Computed values

HSE06 predicts that the (110) surface of Fe2Al in I41/amd (3.8 Å film) has a total magnetic moment per atom of 1.94 μB per atom.

LDA (VWN) gives anti-NiAs-type niobium mononitride an electronic density of states near the Fermi level (within about 0.4 eV) of 0.222 states/eV per atom.

LDA gives Al substituting for Sn (next to 3 S and 3 Te) in Sn2S3Te in P3m1 (1 in 8) an electronic density of states near the Fermi level (within about 0.4 eV) of 0.235 states/eV per atom.

r2SCAN gives neutral antisite Pd on the Ca sublattice (PdCa) (10-fold site) in Pd$_{2}$Ca$_{3}$ in R$\bar{3}$ (30-atom cell, Ca-rich) a defect formation enthalpy ΔH$_{f}$ of 2.41 eV.

PET-MAD-S 1.6 (machine-learned potential) predicts that a substitutional F impurity at the S site (FS) (site 3 of 6) in SnTaHfS$_{6}$ in P3m1 (1 in 24) (remark: doubtful: it includes the strain energy of another functional's geometry) has a substitution energy of -2.19 eV.

optB88-vdW predicts that the (11-20) surface of K2AgCoH6 in P-3m1 (8.4 Å film) has an electron affinity (EA) of 2.42 eV.

PBEsol predicts that a substitutional Ge impurity at the Al site (GeAl) (5-fold site) in Al$_{3}$Zn$_{5}$La$_{2}$ in C222 (1 in 9) has an electronic density of states near the Fermi level (within about 0.4 eV) of 0.416 states/eV per atom.

PBEsol predicts that a (110)-oriented surface of AlAuS$_{2}$ in P2/c (9.4 Å film) has a calculated smallest valence-to-conduction band gap at the same k-point of 1.134 eV.

PBEsol+DMFT gives a (110)-oriented surface of GaNiFe$_{2}$ in F$\bar{4}$3m (6.0 Å film) a calculated energy gap of 0.00 eV.

r2SCAN predicts that ordered GaSb$_{0.875}$P$_{0.125}$ in P3m1 has a ΔH$_{f}$ of -0.23 eV atom⁻¹.

HSE12s gives the (11-20) surface of MgSc4PdCu2 in R-3m (11.7 Å film) an E$_{vac}$ − E$_{F}$ of 3.67 eV.

Experimentally, RuSe2 (Pa-3) has a volume of 17.42 Å³/atom (diffraction). HSE06+D3 gives RuSe$_{2}$ (ruthenium diselenide) in C2/m a V/N of 20.0 Å3/atom.

HSE06 predicts that the (110) surface of Co5InAl4 in P4/mmm (6.0 Å film) has a calculated energy gap of 0.00 eV.

r2SCAN predicts that a (001)-oriented surface of CuPd$_{8}$Ge$_{2}$ in Immm (5.7 Å film) has a calculated energy gap of 0.00 eV.

r2SCAN gives a neutral Li vacancy in KLi2F3 in I4/mmm (54-atom cell) a total magnetization of the cell of 1 μB and a largest on-site spin moment of 0.127 μB.

r2SCAN predicts that a (10$\bar{1}$1)-oriented surface of SrTiO$_{3}$ (STO) in R$\bar{3}$ (4.4 Å film) has an E$_{surf}$ of 0.71 J m⁻².

vdW-DF2 predicts that a (100)-oriented surface of AlNiIrY$_{2}$ in Imm2 (6.2 Å film) (remark: doubtful: it includes the strain energy of another functional's geometry) has an E$_{surf}$ of 1.16 J m⁻².

LDA predicts that the (11-20) surface of KZnP in P63/mmc (4.0 Å film) has an electron affinity (EA) of 2.09 eV.

TM predicts that La4Y2PSb5 in P-1 (remark: doubtful: it includes the strain energy of another functional's geometry) has a mixing energy relative to La$_{6}$PSb$_{5}$ and Y$_{6}$PSb$_{5}$ in the C2/m structure of 12.91 meV atom⁻¹.

r2SCAN predicts that a (110)-oriented surface of Hf$_{5}$CN$_{4}$ in C2/m (12.1 Å film) has an average nearest-neighbor distance of 2.165 Å, a z$_{max}$ − z$_{min}$ of the slab's atomic positions of 11.15 Å and a shortest interatomic distance of 1.998 Å.

r2SCAN predicts that YCaPS in R3m has a V/N of 23.3 Å3/atom.

r2SCAN predicts that a neutral N vacancy (VN) (next to 1 In, 3 Sc and 2 Y) in InSc$_{2}$YN$_{4}$ in C2/m (32-atom cell) has an average outward breathing displacement of the defect's nearest neighbours of 0.071 Å and a displacement d$_{max}$ of the most displaced host atom of 0.165 Å.

PBEsol predicts that a substitutional Fe impurity at the Mn site (FeMn) (4-fold site) in NiMn$_{5}$S$_{8}$ in I$\bar{4}$m2 (1 in 10) has an electronic density of states near the Fermi level (within about 0.4 eV) of 0.579 states/eV per atom, a DOS spin polarization near E$_{F}$ of -15.84 %, a total magnetization of the cell of 12.63 μB and a largest on-site spin moment of 3.136 μB.

OFR2 predicts that a neutral B interstitial (B$_{i}$) in Hf$_{5}$Te$_{8}$ in C2/m (26-atom cell, Hf-rich) (remark: doubtful: it includes the strain energy of another functional's geometry) has a defect formation enthalpy ΔH$_{f}$ of 2.01 eV.